Calculated properties

Within PET-OMat-S (machine-learned potential), KNa2Au3SbP in R3m (-0.8% (0001) biaxial strain) (remark: without LO-TO splitting) is found to have a highest zone-center phonon frequency of 317 cm-1.
calcium lead hafnium oxide (CaPbHf2O6) in Imm2 was studied in PBEsol, where its mean electronic relative permittivity equals 5.435 and its long-wavelength refractive index (mean over directions) equals 2.331.
iron cobalt silicide (Fe2CoSi) in C2/m was studied in PBEsol (remark: doubtful: it relaxed to a cell whose proportions differ from the given one's by over 8%), where its volume equals 10.7 Å³/atom.
Within MACE-MPA-0 (machine-learned potential), the Pd-Ag-Sn compound Pd2AgSn in P4/mmm is found to have a shear modulus (Hill average) of 19.87 GPa, a Young's modulus (Hill average) of 56.02 GPa, an elastic constant C11 of 113.4 GPa, an elastic constant C12 of 107.2 GPa, an elastic constant C13 of 92.16 GPa and an elastic constant C33 of 120.2 GPa.
Within WC, tantalum vanadium carbide (TaV5C3) in R3 (remark: doubtful: it includes the strain energy of another functional's geometry) is found to have a formation energy of -0.54 eV/atom.
SrGeSeO6 in P312 (on the lattice of SrGeTeO6) was studied in r2SCAN, where its lowest optical phonon at the zone centre (negative if imaginary) equals 113.2 cm⁻¹, its mean electronic relative permittivity equals 3.417, its long-wavelength refractive index (mean over directions) equals 1.849 and its birefringence (extraordinary less ordinary index) equals -0.215.
greenockite (CdS) was studied in r2SCAN, where its volume equals 25.4 Å³/atom. In the lab, it shows a volume of 25.12 Å³/atom (diffraction).
Within LDA, Hf3Se3S2Te in P1 is found to have a theoretical smallest direct gap of 0.996 eV.
VNb3 in Fm-3m was studied in HSE06, where its theoretical band gap equals 0.00 eV.
Within r2SCAN, vanadium tungsten nitride (VW2N3) in R32 is found to have a formation energy of -0.64 eV/atom.
the Y-Pd-Cu-Al compound Y2PdCuAl4 in Amm2 was studied in HSE06, where its formation energy equals -0.73 eV/atom.
Within r2SCAN, the V-Ir compound V5Ir in Cmmm is found to have a formation energy of -0.36 eV/atom.